Calculated properties

ZrSnS₂Se₂ (space group P3m1, #156) by GW (G₀W₀@LDA) -> calculated bandgap 0.42 eV
HfZrSnSiS₈ (space group Pmmm, #47) by DFT-PBEsol -> calculated bandgap 0.00 eV
cubic BaTiO₃, under biaxial strain of +2.4% in the (001) plane, other dimensions fixed by GW (G₀W₀@LDA) -> calculated bandgap 2.87 eV; vs measured: unstrained BaTiO3 (Pm-3m): band gap 3.41 eV (thermal gap from high-temperature equilibrium conductivity (above 600 C), conductivity minimum vs PO2)
Na4TeO5 (space group P-1) by DFT-PBE -> calculated bandgap 1.96 eV
zinc telluride ZnTe (space group R3m, #160) by DFT-HSE06 -> calculated bandgap 2.09 eV; vs measured: ZnTe (cubic, F-43m): band gap 2.26 eV (300 K)
W₂Nb₂Se₇Te (space group Pm, #6) by optB88-vdW -> calculated bandgap 0.00 eV
Pb2ZrTiO6 (space group P4mm), -3% uniaxial strain along [110] by GW (G₀W₀@PBE) -> calculated bandgap 3.04 eV
BeHg2Cd2Te5 (space group R3m), on the lattice of BeHg2Zn2Te5 by DFT-r2SCAN -> calculated bandgap 0.52 eV
LiCo2GaO4 (space group C2/m), at 8 GPa by DFT-PBEsol -> calculated bandgap 0.00 eV
HfSSe, free-standing 2D crystal, in the PtSSe lattice by DFT-PBE -> calculated bandgap 0.55 eV
Cs4HfZrI12 (space group R-3m), +1% biaxial strain in the (10-10) plane by DFT-PBEsol -> calculated bandgap 1.73 eV
manganese telluride MnTe (space group P6₃/mmc, #194), +2% equibiaxial strain in (11-20) by DFT-PBEsol -> calculated bandgap 0.00 eV; vs measured: MnTe (P63/mmc): band gap 1.3 eV (roughly, an indirect gap, at liquid-helium temperature, on a bulk sample)
silver zinc gallium sulfide AgZn₂GaS₄ (space group Pmn2₁, #31) by DFT-PBE -> calculated bandgap 1.63 eV
tin molybdenum sulfide SnMoS₄ (space group Cm, #8), -3% equibiaxial strain in (100) by revPBE -> calculated bandgap 0.00 eV
ordered Zr₀.₂Ti₀.₈N (space group Immm, #71), under 6 GPa pressure by AM05 -> calculated bandgap 0.00 eV
PtNiGa₂ intermetallic (space group P4/mmm, #123), -1.2% equibiaxial strain in (001) by DFT-PBEsol -> calculated bandgap 0.00 eV
GaB₂Sb₃ (space group P3m1, #156) by DFT-r2SCAN -> calculated bandgap 0.00 eV
scandium copper oxide ScCuO₂ (space group P3m1, #156) by DFT-HSE06 -> calculated bandgap 2.95 eV; vs measured: ScCuO2 (phase not stated): band gap 3.5 eV
MgCdZnO3 (space group Cm), at 4 GPa by DFT (LDA) -> calculated bandgap 0.76 eV
C (space group R-3, #148) by r²SCAN+D3(BJ)-ATM -> calculated bandgap 3.73 eV; vs measured: C (diamond, Fd-3m): band gap 5.3 eV (0 K)
I₂O₅ (space group P2₁/c, #14), +3% equibiaxial strain in (010) by vdW-DF-C09 -> calculated bandgap 2.52 eV
GaAlO3 (space group R3c) by GW (G₀W₀@PBEsol) -> calculated bandgap 6.17 eV; vs measured: GaAlO3 (alloy, R-3c): band gap 6.45 eV (film, XPS energy-loss onset)
CdZnSeTe (space group Pmm2) by LDA (VWN) -> calculated bandgap 0.45 eV
rhombohedral LaFeO₃, (0001)-layered antiferromagnetic order by WC -> calculated bandgap 0.63 eV
ordered W₀.₅Mo₀.₅C (space group Pmm2, #25), uniaxial [010] strain of -0.8% by DFT-r2SCAN -> calculated bandgap 0.00 eV; vs measured: unstrained W0.5Mo0.5C (hexagonal, P-6m2): band gap 0 eV (a metal, no gap)
potassium lanthanum hafnium oxide KLaHf₂O₆ (space group Amm2, #38), at 8 GPa, starting from the Cm structure by DFT-HSE06 -> calculated bandgap 5.10 eV
TaWC2 (space group R-3m), +3.6% uniaxial strain along [0001] by DFT-PBE -> calculated bandgap 0.00 eV
niobium titanium silicide NbTi₃Si₄ (space group Pmmm, #47), +0.5% equibiaxial strain in (001) by DFT-PBEsol -> calculated bandgap 0.00 eV
strontium tin oxide SrSnO₃ (space group Imma, #74) by HSE06@PBE -> calculated bandgap 3.40 eV; vs measured: SrSnO3 (orthorhombic, Pnma): optical gap 3.88 eV (powder, UV-Vis reflectance)
sodium gold bromide NaAuBr₂ (space group R-3m, #166) by DFT-r2SCAN -> calculated bandgap 1.31 eV
ordered AlAs₀.₇₅Sb₀.₂₅ (space group R3m, #160), +2% equibiaxial strain in (0001) by PBEsol0 -> calculated bandgap 1.78 eV
WSi3C4 (space group P3m1) by DFT-r2SCAN -> calculated bandgap 0.00 eV